orthorhombic Zn2CdMg3O6 [C222, no. 21], neutral interstitial fluorine, 24-atom cell
functional: r²SCAN+D3(BJ)
calculated largest spacing between adjacent energy levels near the Fermi level: 2.182 eV
calculated ε(lowest unoccupied) − ε(highest occupied): 0.000 eV

hexagonal SiGe [P-6m2, no. 187], germanium-site tin (site 1 of 3), 1 in 24
functional: B3PW91
calculated largest spacing between adjacent energy levels near the Fermi level: 1.291 eV
calculated ε(lowest unoccupied) − ε(highest occupied): 1.291 eV
measured: Si0.5Ge0.5 (alloy, amorphous): optical gap = 1.45 eV (film, hydrogenated a-Si,Ge:H, about 50 at.% Ge, glow discharge, Tauc plot)

Ruddlesden-Popper strontium orthotitanate [I4/mmm, no. 139]
functional: r²SCAN+D3(BJ)
calculated largest spacing between adjacent energy levels near the Fermi level: 2.442 eV
calculated ε(lowest unoccupied) − ε(highest occupied): 2.442 eV
measured: band gap = 3.52 eV (powder, 295 K, diffuse reflectance)

monoclinic Hf4S3Se4Te [Pm, no. 6]
functional: r²SCANh
calculated largest spacing between adjacent energy levels near the Fermi level: 0.642 eV
calculated ε(lowest unoccupied) − ε(highest occupied): 0.642 eV